monoclinic chromium tungsten molybdenum nitride Cr₂WMoN₄ [Cm, monoclinic], +2.4% equibiaxial strain in (100)
functional: PBE
volume per atom: 9.5 A^3/atom

monoclinic chromium tantalum telluride CrTaTe₄ [P2/m, monoclinic]
functional: rev-vdW-DF2
volume per atom: 26.6 A^3/atom

15R-silicon carbide
functional: PBEsol
volume per atom: 10.3 A^3/atom
experimental value: SiC (P3m1): volume 10.34 Å³/atom (diffraction)

Co3Sn3Si [Cm], +2% biaxial strain in the (001) plane
functional: r²SCAN
volume per atom: 16.8 A^3/atom

tetragonal potassium lanthanum zirconium oxide KLaZr₂O₆ [I-42m, tetragonal], +3% equibiaxial strain in (100)
functional: PBEsol
volume per atom: 14.1 A^3/atom

Tm3Ni6Sn5 [Immm]
functional: PBE
volume per atom: 18.1 A^3/atom

rhombohedral indium scandium zinc oxide InScZnO₄ [R3m, rhombohedral], uniaxial strain ∥ [1-100]: -3%
functional: PBEsol
volume per atom: 12.5 A^3/atom

rhombohedral Ba1 Pb1 Se1 Te1 [R3m, rhombohedral], uniaxial strain ∥ [0001]: -0.5%
functional: PBE
volume per atom: 36.5 A^3/atom